{"formula": "HfPtSe2Te2", "sg": "Pm", "case": "sheet, 1 layer", "xc": "DFT (LDA)", "remark": "doubtful", "work function φ [eV]": 5.2}
{"formula": "rock salt vanadium carbide(001)", "sg": "Fm-3m", "case": "16.5 Å film", "xc": "WC", "work function φ [eV]": 4.3, "measured": "VC (Fm-3m): work function 3.85 eV (298 K)"}
{"formula": "rhombohedral PtZnGa2Al2(010)", "sg": "R3m", "case": "4.2 Å film", "xc": "DFT (PBEsol)", "work function φ [eV]": 4.4}
{"formula": "NbWMoS6", "sg": "Cm", "case": "sheet, 2 layers", "xc": "PBE+D3(BJ)", "work function φ [eV]": 5.9}
{"formula": "Au2InSnSb2", "sg": "R3m", "case": "(11-20) surface, 4.8 Å film", "xc": "DFT (PBE)", "work function φ [eV]": 4.2}
{"formula": "Fe2PtNi", "sg": "Pmmm", "case": "(110) surface, 6.3 Å film", "xc": "DFT (PBEsol)", "work function φ [eV]": 5.1}
{"formula": "diyttrium carbide", "case": "(11-20)-oriented film, about 7 Å thick", "xc": "DFT (r2SCAN)", "work function φ [eV]": 2.8}
{"formula": "trigonal platinum ditelluride(10-10)", "sg": "P-3m1", "case": "14.0 Å film", "xc": "DFT (PBE)", "work function φ [eV]": 4.9, "measured": "PtTe2 (1T, P-3m1): work function 4.65 eV (single crystal, (001) face, ultraviolet photoelectron spectroscopy)"}
{"formula": "monoclinic MoCrSi2(001)", "sg": "P21", "case": "14.1 Å film", "xc": "DFT (LDA)", "work function φ [eV]": 4.4}
{"formula": "CdIn", "sg": "Cmmm", "case": "(010) surface, 11.8 Å film", "xc": "DFT (PBE)", "work function φ [eV]": 4.0}
{"formula": "monoclinic silver(II,III) oxide(010)", "sg": "P21/c", "case": "4.6 Å film", "xc": "PBE+D3(BJ)", "work function φ [eV]": 6.3}
{"formula": "orthorhombic TiNiSi", "sg": "Pnma", "case": "(100) surface, 12.3 Å film", "xc": "DFT (LDA)", "work function φ [eV]": 4.8}
{"formula": "orthorhombic IrCuAl2(110)", "sg": "Cmme", "case": "8.7 Å film", "xc": "rev-vdW-DF2", "work function φ [eV]": 5.0}
{"formula": "tetragonal ThCoSi3(100)", "sg": "I4mm", "case": "12.4 Å film", "xc": "DFT (PBEsol)", "work function φ [eV]": 4.0}
{"formula": "PtPdGe2", "sg": "Pmn21", "case": "(010) surface, 17.2 Å film", "xc": "DFT (PBE)", "work function φ [eV]": 4.5}
{"formula": "CoFe", "case": "(110)-oriented film, about 10 Å thick, with Al for the outermost Fe", "xc": "DFT (PBEsol)", "work function φ [eV]": 4.8}
{"formula": "tetragonal Na4IrO4(001)", "sg": "I4/m", "case": "7.0 Å film", "xc": "DFT (PBE)", "work function φ [eV]": 3.3}
{"formula": "monoclinic MoReS3Se", "sg": "Pm", "case": "ultrathin sheet, 2 layers", "xc": "rSCAN", "remark": "doubtful", "work function φ [eV]": 4.7}
{"formula": "tetragonal Ti2Cu(001)", "sg": "I4/mmm", "case": "21.2 Å film", "xc": "DFT (r2SCAN)", "work function φ [eV]": 4.0}
{"formula": "orthorhombic ZrPtSi2(100)", "sg": "Pmn21", "case": "8.1 Å film", "xc": "DFT (PBEsol)", "work function φ [eV]": 4.2}
{"formula": "barium monosilicide", "case": "(100)-oriented film, about 8 Å thick, with Sr for the outermost Ba", "xc": "DFT (PBE)", "work function φ [eV]": 3.4}
{"formula": "orthorhombic ordered W0.5Mo0.5(010)", "sg": "Cmmm", "case": "4.5 Å film", "xc": "DFT (PBE)", "work function φ [eV]": 4.5}
{"formula": "NaCl-type tin selenide(110)", "case": "18.9 Å film", "xc": "WC", "work function φ [eV]": 4.1, "measured": "SnSe (Pnma): work function 3.9 eV"}
{"formula": "rock salt indium nitride(001)", "sg": "Fm-3m", "case": "4.7 Å film", "xc": "DFT (PBEsol)", "remark": "doubtful", "work function φ [eV]": 4.3}